| formula | symmetry | theory | volume [Å³ per atom] | measured |
|---|---|---|---|---|
| Sc$_{4}$P$_{3}$Te | P6$_{3}$/mmc, no. 194 | r2SCAN | 20.3 | - |
| YW$_{2}$Si$_{2}$ | I4/mmm, no. 139 | r2SCAN | 17.5 | - |
| Ti$_{5}$Ge$_{2}$As$_{2}$ | Cmce, no. 64 | r2SCAN | 16.2 | - |
| YScAu$_{6}$ | Pmm2, no. 25 | r2SCAN | 18.9 | - |
| C$_{26}$H$_{39}$Cl$_{2}$N$_{2}$O$_{4}$Y | C2, no. 5 | r2SCAN+rVV10 | 8.9 | - |
| Tl2Tb2HfS6 | C2/m | r2SCAN+rVV10 | 26.7 | - |
| Cs$_{4}$Cu$_{2}$BiAs | Amm2, no. 38 | r2SCAN+rVV10 | 36.9 | - |
| Gd$_{2}$YIrAu$_{2}$In$_{3}$ | Amm2, no. 38 | r2SCAN | 22.6 | - |
| ScMn6Ga2Ge4 | P-6m2 | r2SCAN | 14.9 | - |
| Rh$_{6}$PdPt | C2/m, no. 12 | r2SCAN | 14.1 | - |
| Ca$_{2}$AlTiSi$_{2}$O$_{9}$F | P1, no. 1 | r2SCAN | 11.2 | - |
| LaAcRh$_{4}$ | F$\bar{4}$3m, no. 216 | r2SCAN | 19.2 | - |
| Cu$_{2}$(SeO$_{3}$)$_{2}$·H$_{2}$O | P2$_{1}$/c, no. 14 | r2SCAN | 11.9 | volume = 11.85 Å³/atom (diffraction) |
| triclinic Na2ZnU2(C2O4)6·4H2O | P-1, No. 2 | r2SCAN+U | 11.0 | - |
| ZnInF$_{5}$·7H$_{2}$O | P$\bar{1}$, no. 2 | r2SCAN+rVV10 | 8.9 | - |
| Rb2Ag2ZrSe3S | P1 | r2SCAN+rVV10 | 28.8 | - |